| Crystal | Space group | expt. | Method | Calculated band gap [eV] |
|---|---|---|---|---|
| barium hexafluoroplumbate(IV) | R3̄m, no. 166 | - | r2SCAN0 | 6.93 |
| Ca5Sb2Te3Cl10 | R-3m | - | HSE06 | 1.14 |
| Li2 O2 Pd1 | Immm, no. 71 | - | HSE06 | 3.20 |
| Br6 La1 Na3 | R3̄, no. 148 | - | r2SCAN+rVV10 | 4.51 |
| F4 Na1 Tl1 | I4₁/amd, no. 141 | - | HSE06 | 3.88 |
| CaH(NH2) | Pmmn | - | GW (G0W0 from r2SCAN) | 5.74 |
| tetragonal potassium antimony hexafluoride | P4₂/mcm, no. 132 | - | DD-r2SCANH with spin-orbit coupling | 12.30 |
| Cs2ZrSe3 | Cmcm | - | HSEsol | 2.09 |
| GeO2 | P-3m1 | GeO2 (rutile, P42/mnm): band gap 4.68 eV (10 K, optical absorption) | HSE06 | 5.20 |
| KTiSe2 | R-3m | - | r²SCAN | 0.00 |
| Cu1 In1 S3 Sr1 | Cmcm, no. 63 | - | HSE06 | 1.64 |
| MgWO4 | C2/m | MgWO4 (P2/c): optical gap 4.17 eV (at an unstated temperature, by ultraviolet–visible spectroscopy, on a sample made by solid-state reaction) | PBE | 4.78 |
| Cl9 Cs3 Fe2 | P3̄m1, no. 164 | - | r2SCAN+rVV10 | 1.67 |
| Ir1 Nb3 | Pm3̄n, no. 223 | band gap 0 eV (a metal, no gap) | PBE | 0.00 |
| As1 Mg1 P1 | Pna2₁, no. 33 | - | HSE06 | 1.84 |
| Au1 F1 Sr1 Te1 | Cmme, no. 67 | - | DD-r2SCANH with spin-orbit coupling | 1.85 |